Simulation summary

| crystal | space group | case | theory | remark | result | expt. |
|---|---|---|---|---|---|---|
| La<sub>2</sub>MgRe<sub>3</sub> | P6<sub>3</sub>/mmc, #194 | - | r2SCAN meta-GGA | - | density 11.52 g/cm^3; formation energy with respect to competing phases 126 meV/atom; cohesive energy 5.28 eV per atom; N(E<sub>F</sub>) 0.61 per eV per atom | - |
| Cd3TeSeS | P3m1 | - | HSE06 hybrid DFT | - | calculated minimum direct band gap 0.87 eV; calculated E<sub>gap</sub> with SO coupling 0.57 eV | - |
| Sn5O(AsO4)6 | R-3 | - | r2SCAN meta-GGA | - | shear modulus 29 GPa; elastic modulus 70 GPa | - |
| MgAl<sub>10</sub>O<sub>16</sub> | R3m, #160 | - | HSE06 hybrid DFT | - | calculated E<sub>gap</sub> 6.57 eV | - |
| Nd<sub>2</sub>ThPt<sub>2</sub> | R-3, #148 | H<sub>i</sub> center | r2SCAN meta-GGA | 4f moments left out | binding energy of a single interstitial H atom 1.03 eV; change in cell volume induced by one extra hydrogen atom -1.6 Å³; H-induced change in net cell magnetic moment (one atom added) 0.00 Bohr magnetons | - |
| Sc<sub>6</sub>Ni<sub>2</sub>Pd<sub>5</sub>Al<sub>16</sub> | I4/mmm, #139 | - | r2SCAN meta-GGA | the magnetic order is undecided | net magnetic moment μ 0.10 Bohr magnetons per atom | - |
| Ti<sub>4</sub>PdZn | P4/mmm, #123 | - | r²SCAN+rVV10 | - | net magnetic moment μ 0.00 Bohr magnetons per atom | - |
| HgZn2Si3As6 | C2 | - | r2SCAN meta-GGA | - | calculated E<sub>gap</sub> 1.12 eV | - |
| Ca<sub>4</sub>YSb<sub>3</sub>(10-11) surface | P-31m, #162 | - | r2SCAN meta-GGA | - | E<sub>surf</sub> 0.66 J/m2 | - |
| Rh2Ir2Cu | R-3m | - | r2SCAN meta-GGA | - | bulk modulus B 284 GPa | - |
| GeTe | P6<sub>3</sub>mc, #186 | - | r²SCAN+rVV10 | - | V/N 37.3 A^3/atom | GeTe (Fm-3m): volume = 27.16 Å³/atom (diffraction) |
| V3S4 | P63/m | - | HSE06 hybrid DFT | - | calculated minimum direct band gap 1.15 eV | - |
| EuAl<sub>4</sub> | I4/mmm, #139 | - | r2SCAN meta-GGA | - | V/N 21.0 A^3/atom | - |
| HfO<sub>2</sub>(011) surface | Pbca, #61 | - | r2SCAN meta-GGA | - | E<sub>surf</sub> 1.51 J/m2 | - |
| Sn<sub>5</sub>As<sub>6</sub>(0001) surface | P3m1, #156 | - | r2SCAN meta-GGA | perhaps lowered by a distortion | E<sub>surf</sub> 0.34 J/m2 | - |
| K<sub>4</sub>Pd<sub>3</sub>S<sub>2</sub> | P-3m1, #164 | - | HSE06 with spin-orbit coupling | - | difference between the direct and fundamental band gaps (HSE06+SOC) 0.00 eV; decrease in the HSE06 bandgap on including SOC 0.00 eV | - |
| Ni6Ag3Zn2In13 | P3m1 | - | r2SCAN meta-GGA | - | formation energy with respect to competing phases 36 meV/atom | - |
| Ag<sub>2</sub>CdSiSe<sub>2</sub>S<sub>2</sub> | C2, #5 | - | G0W0 with spin-orbit coupling | - | calculated E<sub>gap</sub> 1.83 eV | - |
| TiB<sub>3</sub>O<sub>6</sub> | P6<sub>3</sub>/m, #176 | - | r2SCAN meta-GGA | - | V/N 12.0 A^3/atom | - |
| Na<sub>2</sub>BeSiSe<sub>4</sub>(121) surface | I-4, #82 | - | r2SCAN meta-GGA | - | E<sub>surf</sub> 0.40 J/m2 | - |
| ZnGa<sub>2</sub>SnN<sub>4</sub>(001) surface | Pmn2<sub>1</sub>, #31 | - | r2SCAN meta-GGA | may be polar | E<sub>surf</sub> 1.87 J/m2 | - |
| TlBa<sub>2</sub>ReO<sub>6</sub> | P2<sub>1</sub>/c, #14 | - | r2SCAN meta-GGA | - | bulk modulus B 64 GPa | - |
| PdAgBi | P6<sub>3</sub>/mmc, #194 | - | r²SCAN+rVV10 | - | V/N 19.8 A^3/atom | - |
| MgThN<sub>2</sub> | Imma, #74 | - | r2SCAN meta-GGA | - | density 7.64 g/cm^3; formation energy with respect to competing phases 72 meV/atom; cohesive energy 5.70 eV per atom | - |